Computed values

Q: What does PBE+D3 give for Au4NF (P-43m) (10 GPa)?
A: The cell volume per atom is 17.3 Å3/atom.

Q: What does PET-MAD-S 1.6 (machine-learned potential) give for Hf4S7Se (R3m)?
A: The C44 is 28.02 GPa, the Poisson's ratio νH in the Hill approximation is 0.234, the longitudinal wave velocity of the polycrystalline aggregate is 3.802 km s⁻¹, the aggregate shear-wave velocity VS is 2.240 km s⁻¹ and the θD^el is 258.1 K.

Task: estimate the PET-OMAD-S (machine-learned potential) result for Cd4ZrCaSb4 (P2/m) (-0.5% (001) biaxial strain) (remark: doubtful: it relaxed to a cell whose proportions differ from the given one's by over 8%).
Answer: energy relative to the unstrained structure 0.143 meV/atom and average of the two in-plane principal stresses (tension taken as positive) -0.183 GPa

Task: estimate the PBEsol result for ordered Sn0.125Si0.875 (Cm).
Answer: mean distance between the tin site and the 4 closest atoms 2.540 Å

Q: What does LDA give for half-Heusler AuLiSb?
A: The cell volume per atom is 20.5 Å3/atom.

Task: estimate the PBE result for Sn3Se2O4 (C2).
Answer: enthalpy of formation -0.90 eV/atom

Q: What does rev-vdW-DF2 give for GeBi3SbSe7 (P3m1)?
A: The cell volume per atom is 28.1 Å3/atom.

Q: What does GFN1-xTB (tight binding) give for ordered W0.75Mo0.25S0.5Se1.5 (P3m1) (uniaxial [11-20] strain of +1.2%) (remark: doubtful)?
A: The conduction-band effective mass is 0.64 m_0.

Task: estimate the PBEsol result for a 2D slab of Tl2PbGeTe2 (uniaxial Δa/a0 = +1.2%, with a the shortest lattice vector).
Answer: mean nearest-neighbour (NN) spacing 2.787 Å, thickness between the outermost atoms 9.159 Å, shortest Tl–neighbor distance in the first coordination shell 2.657 Å, distance from thallium to the furthest atom in its first coordination sphere 2.909 Å and transverse in-plane strain ε_trans -0.360 %

Task: estimate the PBEsol result for Cu4Ag2Ni (I4mm) (-1.5% (001) biaxial strain).
Answer: lattice parameter a 2.720 Å, cell length c 23.96 Å, crystallographic density Dx 9.903 g/cm^3, mean nearest-neighbour (NN) spacing 2.513 Å, shortest Ni–neighbor distance in the first coordination shell 2.428 Å and distance from nickel to the furthest atom in its first coordination sphere 2.430 Å

Q: What does LDA give for Sn3TiS8 (R-3m)?
A: The conduction-band effective mass is 0.59 m_0.

Task: estimate the PBEsol result for Zr3NbO8 (Pmmm) (remark: doubtful).
Answer: density of states N(E) averaged over approximately EF ± 0.4 eV 0.325 states/eV per atom

Task: estimate the PBE result for NiPtCo3Si5 (P4mm).
Answer: enthalpy of formation -0.32 eV/atom

Q: What does PBE+U give for Sn4Zn4Y2Gd (Immm)?
A: The magnetic moment is 0.00 μB per atom.

Q: What does r2SCAN give for Cr2CaSr2O7 (Cmcm)?
A: The magnetic moment is 0.00 μB per atom.

Q: What does r²SCANh give for ZrSnGe2Si2N8 (Pm) (+1.5% (010) biaxial strain)?
A: The calculated smallest direct gap is 2.762 eV.

Q: What does r2SCAN give for Li3Mn6O13 (C2/m)?
A: The highest spin moment of any atom is 3.130 Bohr magnetons.

Task: estimate the PBE result for Sn2Ag3Pd3 (P4mm) (10 GPa).
Answer: cell volume per atom 16.7 Å3/atom

Task: estimate the PBE result for Bi4Mn2Ho9Er3 (Pm).
Answer: enthalpy of formation -0.40 eV/atom

Task: estimate the PBE result for SnGe3Si8 (P3m1).
Answer: cell volume per atom 22.3 Å3/atom

Task: estimate the PBE0 result for marcasite FeS2 (Pnnm) (-0.8% uniaxial strain along [001]).
Answer: calculated VBM–CBM gap 2.74 eV

Q: What does MACE-MPA-0 (machine-learned potential) give for BiSnAu2 (P-6m2)?
A: The enthalpy of formation is -0.12 eV/atom.

Experiment gives unstrained Se (P3221) a smallest direct gap of 1.95 eV (at an unstated temperature).
Q: What does LDA give for Se (P3121) (+1.5% (0001) biaxial strain)?
A: The calculated smallest direct gap is 0.390 eV.

Q: What does r²SCAN+D3(BJ) give for Sn4S7Te (P3m1)?
A: The cell volume per atom is 24.1 Å3/atom.

Task: estimate the SCAN result for ordered Sc0.5In0.5N (Pm).
Answer: calculated VBM–CBM gap 1.94 eV

Task: estimate the PBEsol result for TlCaF3 (Pm-3m).
Answer: bulk modulus 57 GPa

Q: What does SevenNet-l3i5 (machine-learned potential) give for ScGe2TaO6 (Fm-3m) (16 GPa)?
A: The cell volume per atom is 12.0 Å3/atom.

Task: estimate the LDA result for ordered Hf0.375Zr0.625N (P-6m2) (uniaxial [0001] strain of +1.5%, laterally clamped).
Answer: density of states N(E) averaged over approximately EF ± 0.4 eV 0.268 states/eV per atom, energy relative to the unstrained structure 4.308 meV/atom and uniaxial stress (+ tensile, − compressive) 8.382 GPa

Task: estimate the PBEsol result for Hf2ScAlO7 (C2).
Answer: enthalpy of formation -3.39 eV/atom

Task: estimate the PBE result for TaNbMo2 (P2/m).
Answer: wavenumber of the lowest-lying optical phonon at the Brillouin zone centre (negative if imaginary) 143.1 cm⁻¹

Q: What does r2SCAN give for SnTiBa2O6 (P4/mmm) (-1% (110) biaxial strain)?
A: The conduction-band effective mass is 0.40 m_0.

Q: What does PBEsol give for Al2InSc3N6 (Cm) (+1.5% (001) biaxial strain)?
A: The energy relative to the unstrained structure is 7.218 meV/atom and the average of the two in-plane principal stresses (tension taken as positive) is 7.187 GPa.